DFT results

Ir2ScO6 in No. 162 was studied in r2SCAN, where its maximum on-site magnetic moment equals 0.62 Bohr magnetons, its magnetization equals 0.00 T, its abs(P(E_F)) equals 0.00 % and its lowest energy among non-FM spin configurations, referenced to FM equals -15 meV per magnetic atom. Zr3Sc2N4 in No. 164 was studied in r2SCAN, where its maximum on-site magnetic moment equals 0.11 Bohr magnetons, its magnetization equals 0.00 T, its abs(P(E_F)) equals 0.00 % and its lowest energy among non-FM spin configurations, referenced to FM equals -27.3 meV per magnetic atom. TiEuAs2 in No. 166 was studied in r2SCAN (remark: the magnetic order is undecided), where its maximum on-site magnetic moment equals 6.68 Bohr magnetons, its magnetization equals 0.00 T, its abs(P(E_F)) equals 0.00 % and its lowest energy among non-FM spin configurations, referenced to FM equals -2 meV per magnetic atom. Experimentally, RuLa2LiO6 (P21/c) has an ordered moment of 2.2 μB (powder, for Ru, neutron diffraction). double perovskite RuLa2LiO6 was studied in PBEsol, where its maximum on-site magnetic moment equals 1.38 Bohr magnetons, its magnetization equals 0.00 T and its lowest energy among non-FM spin configurations, referenced to FM equals -41 meV per magnetic atom. Ti15Cu8SiO40 in No. 1 was studied in HSE06 (remark: the magnetic order is undecided), where its maximum on-site magnetic moment equals 0.76 Bohr magnetons, its magnetization equals 0.00 T and its lowest energy among non-FM spin configurations, referenced to FM equals -7 meV per magnetic atom. Within r2SCAN, NbBi7Si8O28 in No. 1 (remark: the magnetic order is undecided) is found to have a maximum on-site magnetic moment of 0.93 Bohr magnetons, a magnetization of 0.04 T and a lowest energy among non-FM spin configurations, referenced to FM of 0.0 meV per magnetic atom. WTlCl6 in No. 8 was studied in r2SCAN, where its maximum on-site magnetic moment equals 0.56 Bohr magnetons, its magnetization equals 0.00 T and its lowest energy among non-FM spin configurations, referenced to FM equals -1 meV per magnetic atom. Within r2SCAN+U, Mn3Cd2O8 in No. 12 (remark: the magnetic order is undecided) is found to have a maximum on-site magnetic moment of 2.67 Bohr magnetons, a magnetization of 0.72 T and a lowest energy among non-FM spin configurations, referenced to FM of 0.0 meV per magnetic atom. Within r2SCAN, cryolite-type sodium hexafluorochromate(III) (remark: the magnetic order is undecided) is found to have a maximum on-site magnetic moment of 2.39 Bohr magnetons, a magnetization of 0.29 T and a lowest energy among non-FM spin configurations, referenced to FM of 0.0 meV per magnetic atom. Within r2SCAN, WAl7Ag8O16 in No. 164 (remark: the magnetic order is undecided) is found to have a maximum on-site magnetic moment of 1.10 Bohr magnetons, a magnetization of 0.08 T, an abs(P(E_F)) of 65 % and a lowest energy among non-FM spin configurations, referenced to FM of -7 meV per magnetic atom. Within r2SCAN+rVV10, Cu6MnWSe8 in F-43m is found to have a maximum on-site magnetic moment of 3.47 Bohr magnetons, a magnetization of 0.10 T, an abs(P(E_F)) of 100 % and a lowest energy among non-FM spin configurations, referenced to FM of 92 meV per magnetic atom. Within r2SCAN, BeCoGe2P4 in No. 82 is found to have a maximum on-site magnetic moment of 2.04 Bohr magnetons and a magnetization of 0.24 T. Within r2SCAN, CoAgS2 in No. 122 is found to have a maximum on-site magnetic moment of 2.13 Bohr magnetons, a magnetization of 0.00 T, an abs(P(E_F)) of 0.00 % and a lowest energy among non-FM spin configurations, referenced to FM of -110.3 meV per magnetic atom. Within HSEsol, Pd4BaCs7I24 in No. 42 is found to have a maximum on-site magnetic moment of 0.16 Bohr magnetons and a magnetization of 0.01 T. Within r2SCAN, B20 chromium monosilicide (remark: the magnetic order is undecided) is found to have a maximum on-site magnetic moment of 2.05 Bohr magnetons, a magnetization of 0.28 T, an abs(P(E_F)) of 6 % and a lowest energy among non-FM spin configurations, referenced to FM of -20 meV per magnetic atom. Within r2SCAN+rVV10, SnZrY in No. 139 is found to have a maximum on-site magnetic moment of 0.65 Bohr magnetons, a magnetization of 0.22 T, an abs(P(E_F)) of 9 % and a lowest energy among non-FM spin configurations, referenced to FM of 11 meV per magnetic atom. Ti6PdSn in Pm-3 was studied in r2SCAN (remark: the magnetic order is undecided), where its maximum on-site magnetic moment equals 0.06 Bohr magnetons, its magnetization equals 0.04 T, its abs(P(E_F)) equals 7 % and its lowest energy among non-FM spin configurations, referenced to FM equals 0.0 meV per magnetic atom. Within r2SCAN+U, CrVO4-type titanium(III) phosphate is found to have a maximum on-site magnetic moment of 0.70 Bohr magnetons, a magnetization of 0.00 T and a lowest energy among non-FM spin configurations, referenced to FM of -20 meV per magnetic atom. Mo2NbO6 in No. 102 was studied in r2SCAN+U, where its maximum on-site magnetic moment equals 1.68 Bohr magnetons and its magnetization equals 0.00 T. Experiment gives PdCeSb (phase not stated) an ordered moment of 0.9 μB (for Ce, low temperature) and a saturation moment per atom of 0.4 μB. Within r2SCAN, PdCeSb in No. 194 (remark: the magnetic order is undecided) is found to have a maximum on-site magnetic moment of 1.05 Bohr magnetons, a magnetization of 0.00 T and a lowest energy among non-FM spin configurations, referenced to FM of -1 meV per magnetic atom. Ru4CeSb12 in No. 204 was studied in PBEsol, where its maximum on-site magnetic moment equals 0.39 Bohr magnetons, its magnetization equals 0.00 T and its lowest energy among non-FM spin configurations, referenced to FM equals -1 meV per magnetic atom. GdLi3As2 in No. 164 was studied in r2SCAN (remark: the magnetic order is undecided), where its maximum on-site magnetic moment equals 7.03 Bohr magnetons, its magnetization equals 0.00 T and its lowest energy among non-FM spin configurations, referenced to FM equals -1 meV per magnetic atom. As measured, Pt3Fe (Pm-3m) has an ordered moment of 3.3 μB (for Fe, neutron diffraction). As measured, Pt3Fe (disordered, Fm-3m) has a saturation moment per atom of 1 μB (disordered by plastic deformation, 24.9 at.% Fe). L12 Pt3Fe in No. 221 was studied in PBEsol, where its maximum on-site magnetic moment equals 3.24 Bohr magnetons, its magnetization equals 0.00 T, its abs(P(E_F)) equals 0.00 % and its lowest energy among non-FM spin configurations, referenced to FM equals -104 meV per magnetic atom. Within r2SCAN, Sn3Co in No. 64 is found to have a maximum on-site magnetic moment of 1.02 Bohr magnetons, a magnetization of 0.00 T, an abs(P(E_F)) of 0.00 % and a lowest energy among non-FM spin configurations, referenced to FM of -30 meV per magnetic atom. GdSbO4 in No. 15 was studied in r2SCAN, where its maximum on-site magnetic moment equals 6.86 Bohr magnetons, its magnetization equals 0.00 T and its lowest energy among non-FM spin configurations, referenced to FM equals -2 meV per magnetic atom. Within r2SCAN, CdDy5 in No. 12 (remark: 4f moments left out; the magnetic order is undecided) is found to have a maximum on-site magnetic moment of 0.23 Bohr magnetons, a magnetization of 0.04 T and an abs(P(E_F)) of 5 %. Within r2SCAN, Fe2Ba2O7 in No. 160 (remark: the magnetic order is undecided) is found to have a maximum on-site magnetic moment of 2.51 Bohr magnetons, a magnetization of 0.00 T and an abs(P(E_F)) of 0.00 %. Experimentally, V2Lu2O7 (Fd-3m) has an ordered moment of 0.95 μB (powder, for V, 5 K, SQUID saturation moment per V) and a saturation moment per atom of 0.169 μB (pyrochlore, 4.2 K). Within r2SCANh, pyrochlore V2Lu2O7 is found to have a maximum on-site magnetic moment of 0.83 Bohr magnetons, a magnetization of 0.19 T and a lowest energy among non-FM spin configurations, referenced to FM of 7 meV per magnetic atom. Within r2SCAN+D4, Nb2ZrTe6 in No. 12 is found to have a maximum on-site magnetic moment of 0.42 Bohr magnetons, a magnetization of 0.00 T, an abs(P(E_F)) of 0.00 % and a lowest energy among non-FM spin configurations, referenced to FM of -16 meV per magnetic atom. Within PBEsol, CsIr2O6 in Fd-3m is found to have a maximum on-site magnetic moment of 0.11 Bohr magnetons, a magnetization of 0.06 T and an abs(P(E_F)) of 6 %. Mn3Zn5 in Cmmm was studied in r2SCAN+rVV10 (remark: the magnetic order is undecided), where its maximum on-site magnetic moment equals 3.70 Bohr magnetons, its magnetization equals 0.39 T, its abs(P(E_F)) equals 12 % and its lowest energy among non-FM spin configurations, referenced to FM equals -7 meV per magnetic atom. Within r2SCAN, LaCo2Ge2 in I4/mmm is found to have a maximum on-site magnetic moment of 1.15 Bohr magnetons, a magnetization of 0.00 T, an abs(P(E_F)) of 0.00 % and a lowest energy among non-FM spin configurations, referenced to FM of -25 meV per magnetic atom.